DFT results

Calculations on CuSrLiF6 (space group P312, No. 149) (under uniaxial strain of +2.25% in the [1-100] direction) with r²SCAN yield a net spin moment of 0.22 Bohr magnetons per atom.

Calculations on VAu5 (space group P2/m) with HSEsol yield a net spin moment of 0.00 Bohr magnetons per atom.

With LDA, we obtain for SnCoMn2 (space group F-43m, No. 216) a net spin moment of 0.75 Bohr magnetons per atom. In experiments on SnCoMn2 (F-43m), the saturation moment per atom is 0.745 μB (polycrystal, 5 K, SQUID).

Calculations on Sr2CuRuFe2Si4 (space group C222) with PBEsol (remark: doubtful) yield a net spin moment of 0.04 Bohr magnetons per atom.

With r²SCAN, we obtain for Bi2Mn2Ba (space group I4/mmm, No. 139) (P = 1 GPa) a net spin moment of 0.00 Bohr magnetons per atom.

Calculations on gamma′-trinickel aluminide (space group Pm-3m, No. 221) (biaxial ε_∥ = +0.8%, (001) plane) with r²SCAN yield a net spin moment of 0.22 Bohr magnetons per atom. Measurements on unstrained Ni3Al (L12, Pm-3m) find a saturation moment per atom of 0.0575 μB.

Calculations on CsNdO2 (space group R-3m) (at 8 GPa) with HSE06 yield a net spin moment of 0.75 Bohr magnetons per atom.

Calculations on BaSr2NiSi2O8 (space group P-3m1) with PBEsol yield a net spin moment of 0.14 Bohr magnetons per atom.

Calculations on GaCoFeV (space group F-43m, No. 216) (biaxial ε_∥ = +1.6%, (001) plane) with LDA yield a net spin moment of 0.21 Bohr magnetons per atom.

With PBEsol, we obtain for AgNi2VS4 (space group P-42m) (+1.2% uniaxial strain along [110]) a net spin moment of 0.20 Bohr magnetons per atom.

Calculations on HgCdMn2S3Se (space group Pm, No. 6) with r²SCAN (remark: not the ground state) yield a net spin moment of 1.25 Bohr magnetons per atom.

With PBEsol, we obtain for Sn2AuNi3 (space group P6/mmm, No. 191) (cell parameters taken from Ni3InSn2) a net spin moment of 0.00 Bohr magnetons per atom.